Simulation summary

orthorhombic BaLu2NiO5 in Immm
functional: DFT (r2SCAN)
volume: 13.1 Å^3/atom
measured: BaLu2NiO5 (Pnma): volume = 13.13 Å³/atom (diffraction)

Be15B2C7 in R3m
functional: DFT (r2SCAN)
volume: 6.8 Å^3/atom

ScTi2Se4 in C2/m
functional: DFT (r2SCAN)
volume: 21.1 Å^3/atom

tetragonal Rb2MgNiF6 in P4/mmm
functional: r2SCAN+U
volume: 13.5 Å^3/atom